DFT results

* strontium molybdate (space group No. 23): DFT-r2SCAN volume 15 Å^3/atom; vs expt.: SrMoO4 (I41/a): volume 14.71 Å³/atom (diffraction)
* Co3Ni (space group No. 225): DFT-r2SCAN volume 11 Å^3/atom